Simulation summary

formula  symmetry  measured  theory  result
barium nickel tungstate  Fm-3m  a = 8.067 Å (powder XRD)  revPBE+D3  lattice constant a 8.082 Å
La3Si2  P4/mbm  a = 7.87, c = 4.5 Å  vdW-DF3-opt2  lattice constant a 7.874 Å; lattice constant c 4.396 Å
beta-AgI  P63mc  a = 4.59, c = 7.53 Å (wurtzite, X-ray diffraction)  HSE06 hybrid DFT  lattice constant a 4.681 Å; lattice constant c 7.645 Å
In2La2BaSe7  Pbam  -  HSE06 hybrid DFT  lattice constant a 12.209 Å; lattice constant b 13.036 Å; lattice constant c 4.210 Å